DFT results

orthorhombic ZnSnP14 (space group Pnma), +3% axial strain along [010] at fixed cross-section by DFT (PBEsol) -> calculated lowest direct bandgap 1.000 eV; vs lab value: unstrained ZnSnP14 (Pnma): band gap = 1.6 eV
trigonal NbV5 (space group P-3m1) by MACE-MPA-0 (machine-learned potential) -> bulk modulus B 173 GPa